Calculated properties

rutile GeO2 (P42/mnm), -2.25% biaxial strain in the (110) plane by LDA (remark: without LO-TO splitting) -> maximum zone-center phonon frequency (no LO-TO splitting) 898 cm^-1 [expt.: unstrained GeO2 (rutile, P42/mnm): highest zone-centre phonon = 870 cm⁻¹ (single crystal, B2g, Raman)]
HgBeGe₂P₄ (I4̄, #82) by HSE06 (remark: without LO-TO splitting) -> maximum zone-center phonon frequency (no LO-TO splitting) 536 cm^-1
Ga₂MnV (F4̄3m, #216), same cell size and shape as VMnAl₂ by PBEsol (remark: without LO-TO splitting) -> maximum zone-center phonon frequency (no LO-TO splitting) 263 cm^-1
CdHg2In3Sb3Te3 (Cm) by MACE-MPA-0 (machine-learned potential) (remark: without LO-TO splitting) -> maximum zone-center phonon frequency (no LO-TO splitting) 166 cm^-1
WSc₂Ba₃O₉ (P3̄m1, #164) by PBEsol (remark: without LO-TO splitting) -> maximum zone-center phonon frequency (no LO-TO splitting) 810 cm^-1
Ir5Ru3 (P4/mmm) by SevenNet-l3i5 (machine-learned potential) (remark: without LO-TO splitting) -> maximum zone-center phonon frequency (no LO-TO splitting) 235 cm^-1
Al₃GaBAs₅ (R3m, #160), (0001) biaxial strain, ε = +0.75% by PBEsol (remark: without LO-TO splitting) -> maximum zone-center phonon frequency (no LO-TO splitting) 622 cm^-1
InCu₂LaO₄ (P3̄m1, #164) by HISS+SOC (remark: without LO-TO splitting) -> maximum zone-center phonon frequency (no LO-TO splitting) 734 cm^-1
MgBa₃O (Pm3̄m, #221) by LDA (remark: without LO-TO splitting) -> maximum zone-center phonon frequency (no LO-TO splitting) 155 cm^-1
CsCl-type AlRu, -1.5% [111] uniaxial strain by HSE06 (remark: without LO-TO splitting) -> maximum zone-center phonon frequency (no LO-TO splitting) 340 cm^-1
chalcopyrite ZnGeP₂ (I4̄2d, #122), (110) biaxial strain, ε = +1% by r2SCAN (remark: without LO-TO splitting) -> maximum zone-center phonon frequency (no LO-TO splitting) 386 cm^-1 [expt.: unstrained ZnGeP2 (I-42d): highest zone-centre phonon = 399 cm⁻¹ (optical phonon spectroscopy)]
Zn5S4Te (I-4m2) by rev-vdW-DF2 (remark: without LO-TO splitting) -> maximum zone-center phonon frequency (no LO-TO splitting) 318 cm^-1
CaBa₃Se₄ (P4/mmm, #123), -4.5% [110] uniaxial strain by r2SCAN (remark: without LO-TO splitting) -> maximum zone-center phonon frequency (no LO-TO splitting) 186 cm^-1
δ-AuSn (P63/mmc), -1% uniaxial strain along [0001] by rev-vdW-DF2 (remark: without LO-TO splitting) -> maximum zone-center phonon frequency (no LO-TO splitting) 161 cm^-1
Al₂InScN₄ (C2/m, #12) by HSE06 (remark: without LO-TO splitting) -> maximum zone-center phonon frequency (no LO-TO splitting) 688 cm^-1
Ti3Al5 (Fmm2) by PBEsol (remark: without LO-TO splitting) -> maximum zone-center phonon frequency (no LO-TO splitting) 318 cm^-1
GaPt₂Zn (I4/mmm, #139) by PET-OMat-S (machine-learned potential) (remark: without LO-TO splitting) -> maximum zone-center phonon frequency (no LO-TO splitting) 178 cm^-1
AlSrF₆ (Fm3̄m, #225) by PBEsol (remark: without LO-TO splitting) -> maximum zone-center phonon frequency (no LO-TO splitting) 576 cm^-1
GaAgMn (P6₃/mmc, #194) by r2SCAN (remark: without LO-TO splitting) -> maximum zone-center phonon frequency (no LO-TO splitting) 222 cm^-1
SrSnS2 (R-3m) by PET-OMat-S (machine-learned potential) (remark: without LO-TO splitting) -> maximum zone-center phonon frequency (no LO-TO splitting) 226 cm^-1
B2NP (R3m), +1.5% biaxial strain in the (0001) plane by PBEsol (remark: without LO-TO splitting) -> maximum zone-center phonon frequency (no LO-TO splitting) 1077 cm^-1
PtWZr₆ (I4/mmm, #139), pressure: 1.5 GPa by PBEsol (remark: without LO-TO splitting) -> maximum zone-center phonon frequency (no LO-TO splitting) 204 cm^-1
NiInF₆ (R3̄, #148), +3% [0001] uniaxial strain by PBEsol (remark: doubtful; without LO-TO splitting) -> maximum zone-center phonon frequency (no LO-TO splitting) 565 cm^-1
Zn₂CdSe₃ (Imm2, #44) by r2SCAN (remark: without LO-TO splitting) -> maximum zone-center phonon frequency (no LO-TO splitting) 216 cm^-1